Calculated properties

| formula | symmetry | functional | remark | formation energy [eV/atom] | experiment |
|---|---|---|---|---|---|
| HgZnTe2 | R3m | LDA | - | -0.15 | - |
| SrGeTi2O6 | P4mm | PBE | doubtful: it includes the strain energy of another functional's geometry | -2.65 | - |
| BiNbTe4 | P-6m2 | LDA | doubtful: it includes the strain energy of another functional's geometry | -0.14 | - |
| Co3GeSi4 | R3 | MACE-MPA-0 (machine-learned potential) | doubtful: it relaxed to a cell whose proportions differ from the given one's by over 8% | -0.08 | - |
| In2TeS | R-3m | r2SCAN | - | -0.43 | - |
| SnZrBa2O6 | Fm-3m | revTPSS | doubtful: it includes the strain energy of another functional's geometry | -2.89 | - |
| Sn6SSe2Te3 | C2/m | PBE | - | -0.35 | - |
| palladium monoselenide (PdSe) | Fm-3m | PBEsol | - | -0.23 | - |
| GdLi5O4 | Pmmn | PBE+U | - | -2.38 | - |
| antimony(III,V) oxide (SbO2) | P42/mnm | PBE | - | -0.97 | Sb2O4 (phase not stated): formation enthalpy = -907.5 kJ/mol (298 K) |
| wurtzite aluminium antimonide | - | r2SCAN | - | -0.26 | AlSb (F-43m): formation enthalpy = -50.4 kJ/mol |
| TiNbRu2 | P4/mmm | PET-MAD-S 1.6 (machine-learned potential) | - | -0.56 | - |
| NiMnP | P-62m | rev-vdW-DF2 | doubtful: it includes the strain energy of another functional's geometry | -0.55 | - |
| Al2Sc2C2Ge | R3m | LDA | doubtful: it includes the strain energy of another functional's geometry | 0.08 | - |
| GeMoCSn | P3m1 | SevenNet-l3i5 (machine-learned potential) | - | 0.71 | - |
| c-hafnium dioxide | - | PBE | - | -3.40 | HfO2 (phase not stated): formation enthalpy = -271.1 kcal/mol (298 K) |
| NbTa2CN2 | Cm | PW91 | doubtful: it includes the strain energy of another functional's geometry | -0.87 | - |
| indium sesquioxide (In2O3) | P-4m2 | PBEsol | - | -1.29 | In2O3 (bixbyite, Ia-3): formation enthalpy = -926 kJ/mol |
| Hf3P2S3 | P-62m | PBE | doubtful: it includes the strain energy of another functional's geometry | -1.13 | - |
| Pt3PbS4Se4 | P2/m | PBEsol | doubtful: it includes the strain energy of another functional's geometry | -0.26 | - |
| ordered ZnS0.25Se0.5Te0.25 | P3m1 | PET-MAD-S 1.6 (machine-learned potential) | - | -0.80 | - |
| SnSi5 | Amm2 | RPBE | doubtful: it includes the strain energy of another functional's geometry | 0.10 | - |
| VCoSr2O6 | Cm | PBE+U | - | -2.54 | - |
| B3N2P | Imm2 | r2SCAN | doubtful: it includes the strain energy of another functional's geometry | -0.60 | - |